Simulation summary

Calculations on orthorhombic vanadium hafnium tungsten sulfide V2HfWS8 (#25) with r²SCAN+D3(BJ) yield a density of 5.352 g/cm³, an average nearest-neighbor distance ⟨d_NN⟩ of 2.393 Å, a cell parameter a of 3.256 Å, a lattice constant b of 12.12 Å, a unit cell dimension c of 5.668 Å and a mean distance d_avg of the 6 nearest atoms from the Hf site of 2.491 Å. With DFT (r2SCAN), we obtain for tetragonal ordered Sr0.25Ba0.75S (#123) a density of 4.092 g/cm³, an average nearest-neighbor distance ⟨d_NN⟩ of 3.112 Å, a cell parameter a of 4.485 Å, a unit cell dimension c of 12.66 Å and a mean distance d_avg of the 6 nearest atoms from the Ba site of 3.180 Å. With DFT (r2SCAN), we obtain for tetragonal MoRuHg intermetallic (#107) a density of 13.17 g/cm³, an average nearest-neighbor distance ⟨d_NN⟩ of 2.675 Å, a cell parameter a of 2.947 Å, a unit cell dimension c of 11.55 Å and a mean distance d_avg of the 10 nearest atoms from the Hg site of 2.975 Å. With DFT (r2SCAN), we obtain for In2Al3As4Sb (R3m) a density of 4.612 g/cm³, an average nearest-neighbor distance ⟨d_NN⟩ of 2.534 Å, a cell parameter a of 4.205 Å, a unit cell dimension c of 51.62 Å and a mean distance d_avg of the 4 nearest atoms from the As site of 2.566 Å. Calculations on HgSc2Se2Te2 (C2) with hybrid DFT (HSE06) yield a density of 4.926 g/cm³, an average nearest-neighbor distance ⟨d_NN⟩ of 2.658 Å, a cell parameter a of 8.676 Å, a lattice constant b of 12.27 Å, a unit cell dimension c of 6.109 Å and a β (conventional cell) of 133.1 deg. With DFT (PBEsol), we obtain for rhombohedral La2Ru3Pt intermetallic (#166) a density of 11.59 g/cm³, an average nearest-neighbor distance ⟨d_NN⟩ of 2.823 Å, a cell parameter a of 5.296 Å, a unit cell dimension c of 13.73 Å and a mean distance d_avg of the 6 nearest atoms from the Pt site of 2.752 Å. With DFT (PBEsol), we obtain for monoclinic copper indium antimonide CuIn4Sb (#12) a density of 7.476 g/cm³, an average nearest-neighbor distance ⟨d_NN⟩ of 2.813 Å, a cell parameter a of 6.073 Å, a unit cell dimension c of 4.445 Å, a β (conventional cell) of 115.8 deg and a mean distance d_avg of the 12 nearest atoms from the Cu site of 3.244 Å. With hybrid DFT (HSE06), we obtain for trigonal BaGeHIn (#156) a density of 5.660 g/cm³, an average nearest-neighbor distance ⟨d_NN⟩ of 2.316 Å, a cell parameter a of 4.546 Å, a unit cell dimension c of 5.340 Å and a mean distance d_avg of the 3 nearest atoms from the Ba site of 2.679 Å. Experiment gives it a = 4.535, c = 5.279 Å (powder neutron diffraction). With hybrid DFT (HSE06), we obtain for cubic magnesium gallium selenide MgGa2Se4 (#227) a density of 4.971 g/cm³, an average nearest-neighbor distance ⟨d_NN⟩ of 2.572 Å, a cell parameter a of 10.86 Å and a mean distance d_avg of the 6 nearest atoms from the Ga site of 2.600 Å. Calculations on monoclinic barium yttrium lutetium oxide Ba4Y3LuO10 (#8) with hybrid DFT (HSE06) yield a density of 5.792 g/cm³, an average nearest-neighbor distance ⟨d_NN⟩ of 2.263 Å, a cell parameter a of 8.920 Å, a lattice constant b of 16.59 Å, a unit cell dimension c of 6.212 Å and a β (conventional cell) of 134.1 deg. With hybrid DFT (HSE06), we obtain for trigonal cesium potassium chloride CsK2Cl3 (#164) a density of 2.471 g/cm³, an average nearest-neighbor distance ⟨d_NN⟩ of 3.251 Å, a cell parameter a of 4.635 Å, a unit cell dimension c of 11.46 Å and a mean distance d_avg of the 6 nearest atoms from the Cl site of 3.292 Å. With rVV10, we obtain for monoclinic As4Se5 (#11) a density of 4.539 g/cm³, an average nearest-neighbor distance ⟨d_NN⟩ of 2.459 Å, a cell parameter a of 7.564 Å, a lattice constant b of 8.170 Å, a unit cell dimension c of 8.375 Å and a β (conventional cell) of 101.0 deg. Calculations on monoclinic lanthanum hafnium oxide La2Hf2O7 (#12) with DFT (r2SCAN) yield a density of 6.244 g/cm³, an average nearest-neighbor distance ⟨d_NN⟩ of 2.045 Å, a cell parameter a of 7.123 Å, a lattice constant b of 10.09 Å, a unit cell dimension c of 5.624 Å and a β (conventional cell) of 100.8 deg. Experimentally, La2Hf2O7 (pyrochlore, Fd-3m) has a density of 7.84 g/cm³. Calculations on tetragonal scandium niobium vanadium silicide Sc4Nb3VSi4 (#121) with DFT (r2SCAN) yield a density of 4.759 g/cm³, an average nearest-neighbor distance ⟨d_NN⟩ of 2.711 Å, a cell parameter a of 5.451 Å, a unit cell dimension c of 14.60 Å, an average distance d_avg from Nb to the 8 nearest atoms of 2.712 Å and an average distance d_avg from V to the 8 nearest atoms of 2.689 Å. With hybrid DFT (HSE06), we obtain for tetragonal LiNaO4SiSr (#82) a density of 3.634 g/cm³, an average nearest-neighbor distance ⟨d_NN⟩ of 1.878 Å, a cell parameter a of 5.341 Å, a unit cell dimension c of 6.717 Å, an average distance d_avg from Li to the 4 nearest atoms of 1.959 Å and an average distance d_avg from Na to the 4 nearest atoms of 2.253 Å. Calculations on Cd3Se2Te (P3m1) with DFT (r2SCAN) yield a density of 5.579 g/cm³, an average nearest-neighbor distance ⟨d_NN⟩ of 2.683 Å, a cell parameter a of 4.438 Å, a unit cell dimension c of 10.87 Å and a mean distance d_avg of the 4 nearest atoms from the Cd site of 2.720 Å.